compound	space group	system	method	computed band gap [eV]	experiment
SnSSe	Cc	-1.6% uniaxial strain along [010]	PBE0	3.2	SnSSe (alloy, P-3m1): band gap = 1.59 eV (nanostructure, diffuse reflectance)